Simulation summary

TaSiCSn (space group P3m1); MACE-MPA-0 (machine-learned potential); volume: 16.0 Å³ per atom
Fe9CoPd2 (space group P4/mmm); EAM (force field); volume: 12.1 Å³ per atom
ordered Hf0.5Zr0.5N (space group Pmma), ε_biax = -3.6% in the (010) plane; PBE; volume: 11.3 Å³ per atom
Li8SnO6 (space group R-3); MACE-MPA-0 (machine-learned potential); volume: 9.1 Å³ per atom; vs measured: volume 8.77 Å³/atom (diffraction)
ZrSi7C8 (space group R3m); GFN1-xTB (tight binding); volume: 12.0 Å³ per atom
ordered AlSe0.5S0.5 (space group R3m); PBE+D3(BJ); volume: 22.9 Å³ per atom
In4AlGaAs4Sb2 (space group P3m1), -1.6% uniaxial strain along [1-100]; PET-OMAD-S (machine-learned potential); volume: 28.2 Å³ per atom
ordered AlSb0.75P0.25 (space group P-43m); r2SCAN+D3(BJ); volume: 26.6 Å³ per atom
HfGeO4 (space group P-4m2); PBE; volume: 10.9 Å³ per atom; vs measured: HfGeO4 (I41/a): volume 10.34 Å³/atom (diffraction)
SnSi2CGe2 (space group P3m1); r2SCAN+SOC; volume: 19.5 Å³ per atom
CdZn (space group P-6m2); PET-OMAD-S (machine-learned potential) (remark: doubtful: it relaxed to a cell whose proportions differ from the given one's by over 8%); volume: 17.7 Å³ per atom
EuScMn4P4 (space group P2/m), [010] axis strained uniaxially by +2.4%; PBEsol; volume: 15.5 Å³ per atom
thortveitite-type In2Ge2O7 (space group C2/m), +2.4% uniaxial strain along [001]; MACE-MPA-0+D3(BJ) (machine-learned potential); volume: 13.3 Å³ per atom; vs measured: unstrained In2Ge2O7 (C2/m): volume 12.54 Å³/atom (diffraction)
In4PAs2Sb (space group Amm2); GFN1-xTB (tight binding); volume: 28.8 Å³ per atom
TiTaNb4N6 (space group P3m1); r2SCAN; volume: 10.8 Å³ per atom
AlBN2 (space group P3m1); AM05; volume: 8.2 Å³ per atom
MoReS2Te2 (space group P-6m2), at p = 6 GPa; PBE+D3(BJ); volume: 19.0 Å³ per atom
SnGeSi6 (space group P-42m); SCAN; volume: 21.9 Å³ per atom
ZrCo6Ge3Si3 (space group P-6m2); MACE-MPA-0 (machine-learned potential); volume: 12.8 Å³ per atom
ScGa2AlO6 (space group Cm), ε_biax = +0.75% in the (100) plane; PBE; volume: 10.9 Å³ per atom
ordered MgSn0.5Si0.5N2 (space group C2), at p = 16 GPa; MACE-MPA-0+D3(BJ) (machine-learned potential); volume: 11.2 Å³ per atom
ordered HgSe0.5Te0.5 (space group P4/mmm); AM05; volume: 25.3 Å³ per atom
NbMnCoAl (space group F-43m), ε_biax = -1% in the (001) plane; PW91; volume: 13.0 Å³ per atom
Pb2TiSnO6 (space group P4/mmm); MACE-MPA-0 (machine-learned potential); volume: 13.2 Å³ per atom